Computed values

## Li2Pt2Ga (No. 71)
GGA-PBEsol results
average DOS within approximately ±0.2 eV of the Fermi level: 0.233 states/eV per atom

## BaSrZn4O6 (C2/m)
GGA-PBEsol results
⟨d⟩ from the Zn site to its 6 NNs: 2.278 Å

## Mg2PdCu3 (R-3m)
EAM (force field) results
average volume per atom: 15.7 A^3/atom

## MgTi2TaO6 (R3), +1.6% biaxial strain in the (0001) plane
r²SCAN results
strain perpendicular to the (0001) plane: -1.716 %

## Pb2ZrSnO6 (No. 6), biaxial ε∥ = +1.5%, (001) plane
r²SCAN results
total energy per atom referenced to zero strain: 4.420 meV atom⁻¹
average in-plane stress (σxx + σyy)/2 (tensile > 0): 3.511 GPa

## Mg3RuPd2InPb2 (No. 38)
BEEF-vdW results
enthalpy of formation: -0.21 eV per atom

## Nb6FeRh (No. 200)
r²SCAN results
K0: 212 GPa

## Sc3Ta2N5O2 (No. 139)
r²SCAN results
enthalpy of formation: -1.80 eV per atom

## NaLu2NbO6 (R3), R3 order with 25% unlike pairs
r²SCAN results
total energy minus that of the R3 configuration in which 100% of pairs are unlike: 15.97 meV atom⁻¹

## HgGaCl4 (No. 2), external pressure of 2 GPa
B3PW91 results
calculated band gap: 4.17 eV

## ZnV2O6 (No. 5), uniaxial [100] strain of -1%
GGA-PBEsol results
unit-cell edge length a: 9.709 Å
unit cell dimension b: 3.609 Å
unit-cell edge length c: 6.737 Å
D_calc: 3.735 g/cc
average nearest-neighbor distance: 1.734 Å
shortest Zn nearest-neighbour distance: 1.906 Å
lab value: unstrained ZnV2O6 (C2): density 4.35 g/cm³

## HgZn4SSe4 (R3m)
GGA-PBEsol results
calculated band gap: 0.19 eV

## C12H4F4Cl2Se2 (No. 2)
HSE06+D3 results
calculated Eg^dir: 2.681 eV

## AgInSeTe (No. 160)
r²SCAN results
average DOS within approximately ±0.2 eV of the Fermi level: 0.244 states/eV per atom

## Pb4SSeTe2 (No. 123)
GGA-PBEsol results
calculated band gap: 0.00 eV

## PbZnSe2 (No. 122)
r²SCAN results
D_calc: 6.552 g/cc
average nearest-neighbor distance: 2.592 Å
unit-cell edge length a: 6.967 Å
unit-cell edge length c: 8.991 Å
⟨d⟩ from the Se site to its 2 NNs: 2.456 Å

## MoB (No. 141), uniaxial [001] strain of +3%
r²SCAN results
average volume per atom: 10.5 A^3/atom
lab value: unstrained MoB (I41/amd): volume 10.23 Å³/atom (diffraction)

## Ga7N2P2As3 (No. 8)
HSE06 results
unit-cell edge length a: 12.31 Å
unit cell dimension b: 3.748 Å
unit-cell edge length c: 11.16 Å
D_calc: 5.198 g/cc
average nearest-neighbor distance: 2.202 Å
lattice parameter β (conventional cell): 94.94 deg

## Zr2Fe2In (No. 127)
MACE-MPA-0 (machine-learned potential) results
Hill shear modulus: 47.86 GPa
modulus of elasticity (Hill average): 122.2 GPa
elastic stiffness coefficient c11: 159.4 GPa
elastic stiffness coefficient c12: 58.81 GPa
elastic stiffness coefficient c13: 73.14 GPa
elastic stiffness coefficient c33: 102.7 GPa

## NaBaTiBiO6 (No. 216)
MACE-MPA-0 (machine-learned potential) results
remark: without LO-TO splitting
highest phonon wavenumber at q = 0 (without LO–TO splitting): 708 cm^-1

## Pb3ZnSSe3 (No. 8)
HSE06 results
Debye temperature ΘD from the average sound velocity: 149.0 K

## TaNi (No. 62)
r2SCAN+rVV10 results
enthalpy of formation: -0.18 eV per atom

## Sc3NiZn2 (No. 164), external pressure of 6 GPa
vdW-DF2 results
average DOS within approximately ±0.2 eV of the Fermi level: 0.741 states/eV per atom

## pyrite-type SnO2 (Pa-3)
HSE06 results
calculated band gap: 2.52 eV
lab value: SnO2 (P42/mnm): band gap 3.5 eV (n-type electrode)

## AlSb (R-3m), at 2 GPa
GGA-PBEsol results
average volume per atom: 21.6 A^3/atom
lab value: AlSb (F-43m) at ambient pressure: volume 28.86 Å³/atom (diffraction)

## Li6UO6 (No. 166), (0001)-plane biaxial strain: +3%, cell clamped out of plane
PBEsol+U+SOC results
hole effective mass (harmonic mean over directions): 2.548 m0
total energy per atom referenced to zero strain: 12.38 meV atom⁻¹
average in-plane stress (σxx + σyy)/2 (tensile > 0): 5.467 GPa

## ZrTi5C4 (No. 156)
r²SCAN results
average DOS within approximately ±0.2 eV of the Fermi level: 0.295 states/eV per atom

## Li2C2N2SeS (No. 1), P1-ordered, unlike-pair fraction 67%
HSE06 results
enthalpy of formation: -0.34 eV per atom

## V2OH2F2 (No. 15), applied [010]–[001] shear of +1.2%
HSE06 results
total magnetic moment per atom: 0.57 Bohr magnetons per atom

## Zr2InTe4 (No. 10)
r²SCAN results
unit-cell edge length a: 6.966 Å
unit cell dimension b: 4.017 Å
unit-cell edge length c: 8.532 Å
D_calc: 5.619 g/cc
average nearest-neighbor distance: 2.984 Å
lattice parameter β (conventional cell): 91.14 deg

## CuInSe2 (No. 166)
GGA-PBEsol results
average volume per atom: 19.6 A^3/atom
lab value: CuInSe2 (I-42d): volume 24.24 Å³/atom (diffraction)

## ZrPd5Zn (No. 123)
MACE-MPA-0 (machine-learned potential) results
K0: 137 GPa